PBEsol predicts that As1 Mg2 Rb1 Se1 (I-4m2) has a lattice constant a of 4.667 Å, a lattice constant c of 14.59 Å, a density of 3.008 g/cm³, a mean distance to the nearest neighbour of 2.671 Å, a shortest distance from Rb to its first shell of neighbours of 3.300 Å and a longest distance from Rb to its first shell of neighbours of 3.300 Å.

Experimentally, Al1 Au2 (γ) has a formation enthalpy of -104.7 kJ/mol. PBE+D4 predicts that Al1 Au2 (P63/mmc) has a formation energy of -0.28 eV/atom.

GFN1-xTB (tight binding) gives Sn3Ge3Si2 (P3m1) (+1% biaxial strain in the (11-20) plane) a volume of 26.9 Å³/atom.

PBE gives Al5 Cu1 Mo1 W1 (P4/mmm) (+1.5% (110) biaxial strain) a strain normal to the (110) plane of -0.404 %.

As measured, Sn (Fd-3m) has a volume of 34.19 Å³/atom (diffraction). PBE predicts that diamond cubic Sn has a volume of 36.8 Å³/atom.

As measured, Hf1 O3 Sr1 (Pnma) has a band gap of 6.1 eV (film, spectroscopic ellipsometry). HSE06@PBE gives Hf1 O3 Sr1 (P4mm) a calculated smallest direct gap of 5.886 eV.

Measurements on unstrained La1 Rb1 S2 (R-3m) find a volume of 30.54 Å³/atom (293 K, diffraction). r²SCAN predicts that La1 Rb1 S2 (R-3m) (+2.4% (10-10) biaxial strain) has a volume of 31.9 Å³/atom.

r²SCAN+D3(BJ) predicts that CsZnAs3O6 (R3) has a calculated band gap of 3.41 eV.

PBE gives Cr1 In1 O3 (Pna21) (+2.4% (100) biaxial strain) (remark: doubtful: the result may have an error that comes from the set-up or the analysis) a mean electron effective mass of 0.36 m_e.

PBEsol predicts that N2 V1 Zr1 (P-3m1) (-3% (0001) biaxial strain) has a strain normal to the (0001) plane of 2.003 %.

PBE+U gives Lu1 Mn3 Ni4 O12 (Im-3) a net magnetic moment of 0.80 μB/atom.

MACE-MPA-0 (machine-learned potential) gives Ge3 Si1 Ti2 (C222) ((001) biaxial strain, ε∥ = +2%, ε⊥ = 0) an energy relative to the unstrained cell of 11.19 meV/atom and a mean in-plane stress, positive in tension of 5.404 GPa.

In experiments on MnPt3 (Pm-3m) at ambient pressure, the volume is 14.80 Å³/atom (diffraction). LDA gives Cu3Au-type MnPt3 (pressure: 6 GPa) a volume of 13.8 Å³/atom.

rev-vdW-DF2 gives WMoTe4 (P-6m2) (-1.5% biaxial strain in the (0001) plane) an energy relative to the unstrained cell of 5.866 meV/atom and a mean in-plane stress, positive in tension of -2.369 GPa.

PBEsol gives CdMnBi2 (P4/nmm) (remark: not the ground state) a density of states within about 0.2 eV of the Fermi level of 0.709 states/eV per atom, a spin polarisation near the Fermi level of -37.69 % and a largest spin moment on one atom of 3.521 μB.

In the lab, Mn1 Te1 (F-43m) shows a highest zone-centre phonon of 190 cm⁻¹ (film, 17 K, Raman scattering). SevenNet-l3i5 (machine-learned potential) gives Mn1 Te1 (Fm-3m) (remark: not the ground state; without LO-TO splitting) a highest zone-center phonon frequency of 131 cm-1.